{"compound": "LaGdO2", "space_group": "R-3m", "method": "r2SCAN, with independent particles", "k_film(193 nm)": 0.64, "n (film, λ = 193 nm)": 2.06, "layer thickness d (OD = 3, λ = 193 nm) [nm]": 163}
{"compound": "Bi10Sr8O27", "space_group": "R-3, no. 148", "method": "DFT-r2SCAN", "crystal density [g/cc]": 7.49, "formation energy with respect to competing phases [meV atom⁻¹]": 120, "cohesive energy [eV/atom]": 4.33}
{"compound": "HfMgO3", "space_group": "R-3, no. 148", "system": "(0001)-oriented surface", "method": "DFT-r2SCAN", "E_surf [J/m²]": 1.07}
{"compound": "Co2CaSi3", "space_group": "I4/mmm, no. 139", "method": "DFT-r2SCAN", "crystal density [g/cc]": 4.47, "formation energy with respect to competing phases [meV atom⁻¹]": 151, "cohesive energy [eV/atom]": 4.62, "total density of states (TDOS) at EF [per eV per atom]": 0.52}
{"compound": "LiSc3Cu8", "space_group": "R3m", "method": "DFT-r2SCAN", "electrical resistivity due to phonon scattering at room temperature in the direction of highest conductivity (r²SCAN plus any spin-orbit coupling correction) [micro-ohm cm]": 26.72}
{"compound": "Ti3Sr2O8", "space_group": "Cmm2, no. 35", "method": "DFT-HSE06", "electronic dielectric constant": 4.69, "min. optical phonon freq. (Γ point) [cm⁻¹]": 86, "top of the phonon spectrum at Γ with the LO–TO correction applied [cm⁻¹]": 885}
{"compound": "Cu2HfTe3", "space_group": "C2/m", "lab value": "volume 24.42 Å³/atom (diffraction)", "method": "DFT-r2SCAN", "volume [Å³/atom]": 25.1}
{"compound": "CaGe3Se4", "space_group": "Pm, no. 6", "method": "r2SCAN+rVV10", "maximum M2 (longitudinal acoustic mode) [10⁻¹⁵ s³/kg]": 4075.55, "Brillouin figure (n⁷p²/ρv)_max [10⁻⁹ m² s/kg]": 146831, "pressure dependence of the mean index of refraction d⟨n⟩/dP [10⁻³ per GPa]": 193.59, "maximum stress-optic constant C [per TPa]": 254.62}
{"compound": "Cd5RhTb6", "space_group": "Immm, no. 71", "system": "(112)-oriented surface", "method": "DFT-r2SCAN", "E_surf [J/m²]": 1.13}
{"compound": "HfBa6O8", "space_group": "Fm-3m, no. 225", "system": "temperature: 300", "method": "Boltzmann equation in the hybrid HSE06", "mean phonon thermal conductivity at room temperature from Boltzmann transport with the HSE06 hybrid functional [W/(m·K)]": 1.70, "smallest eigenvalue of κ_lat (HSE06, phonon BTE, T = 300 K) [W/(m·K)]": 1.70, "anisotropy factor κ_lat(max)/κ_lat(min) at room temperature from the BTE with the HSE06 hybrid functional": 1.00, "average phonon linewidth-to-frequency ratio at room temperature from the Boltzmann transport equation with HSE06 [%]": 6.37, "off-diagonal share of the lattice thermal conductivity at room temperature in an HSE06 BTE calculation [%]": 23.38}
{"compound": "SnMg2S4", "space_group": "Pnma, no. 62", "method": "DFT-r2SCAN", "volume [Å³/atom]": 21.9}
{"compound": "Sn3Ru4Sc", "space_group": "Im-3m, no. 229", "method": "DFT-r2SCAN", "ΔHf [eV/atom]": -0.39}
{"compound": "Nb2ZrC3", "space_group": "Immm, no. 71", "method": "DFT-r2SCAN", "CIELAB a* − b*": 7.7}
{"compound": "Ag2ZnSiSe4", "space_group": "I-4", "method": "DFT-r2SCAN", "B0 [GPa]": 57}
{"compound": "Ga2Cu2TeS3", "space_group": "C2, no. 5", "method": "DFT-HSE06", "calculated band gap [eV]": 1.77}
{"compound": "V4MgCu3O14", "space_group": "P1, no. 1", "method": "r2SCAN+U", "B0 [GPa]": 76}
{"compound": "AlYGeO5", "space_group": "Pbam, no. 55", "method": "DFT-r2SCAN", "crystal density [g/cc]": 5.27, "formation energy with respect to competing phases [meV atom⁻¹]": -19, "cohesive energy [eV/atom]": 6.24}
{"compound": "Sn2Hg2Sr", "space_group": "C2/m, no. 12", "method": "r2SCAN+rVV10", "magnetic moment [μB/atom]": 0.00}
{"compound": "SmAlO3", "space_group": "Pnma", "method": "Boltzmann equation in r2SCAN", "wave-like tunneling fraction of the lattice thermal conductivity at room temperature from the Boltzmann transport equation with r2SCAN [%]": 7.89, "highest-to-lowest directional ratio of lattice thermal conductivity κl at room temperature obtained by solving the BTE with r2SCAN force constants": 1.29, "smallest principal value of the lattice thermal conductivity tensor at room temperature from the Boltzmann transport equation with r²SCAN [W/(m·K)]": 7.61, "r2SCAN BTE mode-averaged phonon linewidth normalized by frequency at room temperature [%]": 1.91, "average κL (r2SCAN, 300 K) [W/(m·K)]": 8.64}
{"compound": "NaAlO2", "space_group": "Pna21", "method": "DFT-r2SCAN", "lattice thermal conductivity κa at room temperature from r2SCAN BTE calculations [W/(m·K)]": 7.53, "b-axis κl at room temperature obtained by solving the BTE with the r²SCAN functional [W/(m·K)]": 10.72, "c-axis phonon thermal conductivity κph at room temperature (Boltzmann transport equation, r²SCAN meta-GGA) [W/(m·K)]": 8.70, "phonon mean free path at which the normalized cumulative κL reaches 0.5 (BTE with r2SCAN, T = 300 K) [nm]": 57.0, "direction-averaged phonon thermal conductivity of the isotopically pure crystal at room temperature from the Boltzmann transport equation with r2SCAN [W/(m·K)]": 9.00, "four-phonon contribution to the total scattering rate of heat-carrying phonons at room temperature (BTE, r2SCAN) [%]": 7.2}
{"compound": "BaGe2O5", "space_group": "P2_1/c, no. 14", "method": "r2SCANh", "calculated band gap [eV]": 4.39}
{"compound": "ZnMg2BN3", "space_group": "P6_3/mmc, no. 194", "method": "AMSET without the carriers' screening of phonons (r2SCAN's bands fitted to HSE06's, with spin-orbit coupling)", "electron mobility at 900 K (AMSET) [cm²/(V s)]": 26, "AMSET-calculated power factor (PF) at 900 K, maximised over electron concentration [μW/(cm K²)]": 3.4, "AMSET-predicted Seebeck coefficient α at 900 K for 10¹⁹ cm⁻³ electron doping [uV/K]": -269, "peak dimensionless figure of merit for electron carriers at 900 K with an assumed phonon thermal conductivity κph": 0.25, "electron drift mobility along the second-best axis at T = 900 K from AMSET [cm²/(V s)]": 31, "polar optical phonon scattering rate of electrons in the pure crystal at 900 K [per ps]": 211.7}
{"compound": "SnAs4O12", "space_group": "Pbcn", "system": "gap: HSE06, wavelength: 589, thickness: 500", "method": "HSE06 (with r2SCAN's spin-orbit coupling added)", "calculated band gap including spin-orbit coupling [eV]": 4.33, "calculated offset of the smallest direct gap above the band gap in the presence of spin-orbit interaction [eV]": 0.00}
{"compound": "Nb2B3", "space_group": "Cmcm, no. 63", "method": "phonons alone in r2SCAN, at 300 K", "electron λ_mfp (300 K, r2SCAN, any SOC correction applied) [nm]": 9.8, "resistivity due to phonon scattering at room temperature, calculated with the r2SCAN functional and any correction for spin-orbit interaction [micro-ohm cm]": 11.79}